With HSE06+BSE, we obtain for K2HfHF5 in Amm2 (under 16 GPa) a lowest direct exciton binding energy of 1.891 eV, an optical gap (lowest bright exciton) of 5.436 eV, a threshold energy for strong absorption (10 per micrometer) of 5.253 eV, an optical reflectance for 589 nm light of 7.263 % and a n at 589 nm of 1.738.
With TM, we obtain for Ni2Cu2Al3 in I4mm ((001) in-plane biaxial strain of -1.2%) a density of states N(E) averaged over approximately EF ± 0.2 eV of 0.336 states/eV per atom.
Calculations on Cd4MnPd5 in P4/mmm with DFT-HSE06 (remark: not the ground state) yield an atomic volume of 16.8 Å^3/atom.
Calculations on Zr3O in P6322 ((0001) in-plane biaxial strain of -0.5%) with optB86b-vdW yield a calculated VBM–CBM gap of 0.00 eV.
With DFT-PBEsol, we obtain for NbMo2O6 in P42/mnm an atomic volume of 11.2 Å^3/atom.
Calculations on TiSiGe in Fdd2 ([100] axis strained uniaxially by +2%) with DFT (LDA) yield a density of states N(E) averaged over approximately EF ± 0.2 eV of 0.343 states/eV per atom and a σ (uniaxial, tension positive) of 4.875 GPa.
With rev-vdW-DF2, we obtain for Ta2Se8ICl in P1 (lattice fixed to that of Ta2Te8ICl) a mean NN distance of 2.593 Å and a mean first-shell distance at the Se site of 2.663 Å.
Calculations on HfPdPtAl in F-43m with DFT (LDA) yield a formation enthalpy of -0.97 eV/atom.
Calculations on La3Cu2Sn4 in C2/m with DFT (LDA) yield a calculated VBM–CBM gap of 0.00 eV.
With r²SCAN+D3(BJ), we obtain for ZrAs2O6F2 in P-3m1 ([0001] axis strained uniaxially by +1.2%) (remark: doubtful: it relaxed to a cell whose proportions differ from the given one's by over 8%) a ΔE vs. the undeformed cell of -0.166 meV per atom and a σ (uniaxial, tension positive) of 0.107 GPa.
Calculations on galena (PbS) in Fm-3m (+1% biaxial strain in the (110) plane) with AM05 yield a ΔE vs. the undeformed cell of 1.693 meV per atom and an average in-plane stress (tensile positive) of 1.030 GPa.
Calculations on SnZrO3 in P4mm ([110] axis strained uniaxially by +1%) with rSCAN yield an atomic volume of 14.4 Å^3/atom.
Calculations on MnFeIn in Pnma with DFT-HSE06 (remark: doubtful: it relaxed to a cell whose proportions differ from the given one's by over 8%) yield an atomic volume of 17.4 Å^3/atom.
With DFT-PBEsol, we obtain for MoMnNi2 in I4/mmm an atomic volume of 11.7 Å^3/atom.
Calculations on Pt10CdIn in Cmmm (-0.8% biaxial strain in the (001) plane) with DFT-r2SCAN yield a density of states N(E) averaged over approximately EF ± 0.4 eV of 0.811 states/eV per atom, a ΔE vs. the undeformed cell of 1.375 meV per atom and an average in-plane stress (tensile positive) of -1.700 GPa.
In the lab, unstrained Ta3B4 (Immm) shows a volume of 10.30 Å³/atom (diffraction). Calculations on Ta3B4 in Immm ((001) in-plane biaxial strain of -1.2%) with SCAN+rVV10 yield an atomic volume of 10.0 Å^3/atom.
Calculations on Mn2FePtPd2 in P4mm with optB88-vdW (remark: not the ground state) yield a net spin moment of 1.96 Bohr magnetons per atom.
With DFT-r2SCAN, we obtain for Sr12Si3GeO4 in Pm ([001] axis strained uniaxially by -1.5%) a direction-averaged hole mass mh (harmonic mean) of 0.203 m_e, a ΔE vs. the undeformed cell of 1.528 meV per atom and a σ (uniaxial, tension positive) of -1.225 GPa.
With LAK, we obtain for 2H-WTe2 a me* of 0.44 m_e.
With DFT-HSE06, we obtain for tetragonal scheelite BiVO4 ([001] axis strained uniaxially by -1%) a calculated VBM–CBM gap of 3.38 eV.
Calculations on BiGa2FeO6 in R3 (lattice fixed to that of BiIn2FeO6) with evGW@r²SCAN yield a calculated VBM–CBM gap of 3.53 eV.
Calculations on Zr2CoNiSb2 in P-4m2 with PBEsol+SOC yield a density of states N(E) averaged over approximately EF ± 0.2 eV of 0.454 states/eV per atom.
Calculations on PdSi in Pm-3m (under 3 GPa) with DFT-PBEsol yield a Hill shear modulus of 32.53 GPa, a Hill Young's modulus EH of 92.26 GPa, a Poisson's ratio νH in the Hill approximation of 0.418, an aggregate compressional wave velocity VP of 5.315 km s⁻¹, an aggregate shear-wave velocity VS of 1.993 km s⁻¹ and a θD from elastic constants of 281.9 K.
Calculations on Nb3CrAl2B2 in P3m1 with DFT-PBEsol (remark: without LO-TO splitting) yield a top zone-centre optical mode of 675 cm⁻¹.